Calculated properties

r2SCAN+D4 predicts that B1 praseodymium monoarsenide has a V/N of 28.0 Å³/atom. When it is measured, the volume is 26.96 Å³/atom (diffraction).

BLYP gives orthorhombic barium diiodide a V/N of 49.6 Å³/atom. Experimentally, it has a volume of 42.18 Å³/atom (diffraction).

PBE+D3 predicts that tetragonal Au2 Hf1 (space group I4/mmm) has a V/N of 18.1 Å³/atom.

SCAN predicts that tetragonal Hg1 Pt1 (space group P4/mmm) has a V/N of 17.3 Å³/atom. As measured, Hg1 Pt1 (P4/mmm) has a volume of 16.88 Å³/atom (diffraction).

HSE06+D3 predicts that YGa2 (space group P6/mmm) has a V/N of 19.9 Å³/atom. Experimentally, YGa2 (P6/mmm) has a volume of 21.10 Å³/atom (diffraction).

r2SCANh predicts that monoclinic tantalum(IV) chloride (space group C2/m) has a V/N of 26.2 Å³/atom. When it is measured, the volume is 24.57 Å³/atom (diffraction).

MS2 predicts that AuIn2 (space group Fm-3m) has a V/N of 23.3 Å³/atom. In experiments on it, the volume is 22.91 Å³/atom (diffraction).

RPBE gives hexagonal calcium zinc oxysulfide (space group P6_3mc) a V/N of 18.4 Å³/atom.